Crystal	Space group	System	measured	Theory	Volume [Å³/atom]
3R-molybdenum diselenide	R3m, #160	+1.5% axial strain in the [11-20] direction	-	GFN1-xTB (tight binding)	20
YScO2	R-3m, #166	-	-	PET-OMat-S (machine-learned potential)	17
Hf2ZrWN4	Pmm2, #25	-	-	TM	11
molybdenum diphosphide	Cmc2_1, #36	-	-	vdW-DF3-opt1	15
Pb3Sn2S5	Immm, #71	-	-	GGA-PBEsol	25
Al4NSb3	I-42m	-	-	HSE	23
Ti4Cr	I4/m, #87	(001) biaxial strain, ε = +3%	-	r²SCAN	17
MgPt6Pd	Fm-3m, #225	-	-	SG4	15
CdZn3SeTe3	Amm2, #38	-	-	LDA	27
Li2AgAuS2	C2/m, #12	-	-	GGA-PBEsol	19
PtCoO2 delafossite	-	-	-	CHGNet 0.3.0 (machine-learned potential)	11
R-Nb2O5	C2/m	+1% uniaxial strain along [010]	unstrained Nb2O5 (C2/m): volume = 14.64 Å³/atom (diffraction)	LDA	14